DFT results

We ran r²SCAN on InBNP (P3m1) and found that its V/N is 14 Å³ per atom.

We ran PBE on InPS4 (I-4) (at 3 GPa) and found that its V/N is 23 Å³ per atom. When InPS4 (I-4) at ambient pressure is measured, the volume is 23.87 Å³/atom (diffraction).

We ran PBE on Ba2Hf2O5S (Pmmm, orthorhombic) and found that its V/N is 17 Å³ per atom.

We ran PBEsol on NaLiGa2Te4 (I-42m) and found that its V/N is 31 Å³ per atom.